DFT results

1. Ag1 Cd1 Cu1 S4 Si1 (I-4), antimony substitutional on sulfur, 1 out of 16: DFT-r2SCAN (remark: doubtful) calculated largest energy gap near the Fermi level 0.439 eV
2. antiferrodistortive strontium titanate, indium substitutional on strontium, 1 out of 8: DFT-HSE06 (remark: doubtful: the moment doesn't fit the electron count, so bands are partly filled on this k-mesh) calculated largest energy gap near the Fermi level 3.538 eV, calculated E<sub>LUMO</sub> − E<sub>HOMO</sub> 0.000 eV, net spin magnetisation per cell 0.501 μ_B, maximum atom-resolved spin moment 0.055 μ_B [expt.: undoped SrTiO3 (perovskite, I4/mcm): band gap 3.22 eV (single crystal, 8 K, photoluminescence)]
3. Br6 Hg3 Se2 Zr1 (P2<sub>1</sub>/c): DFT-HSE06 calculated largest energy gap near the Fermi level 3.082 eV, calculated E<sub>LUMO</sub> − E<sub>HOMO</sub> 3.082 eV
4. monoclinic LaTaO4 (P21/c), C substituting for O (site 3 of 4), 3.12% C: optB88-vdW calculated largest energy gap near the Fermi level 0.916 eV, calculated E<sub>LUMO</sub> − E<sub>HOMO</sub> 0.916 eV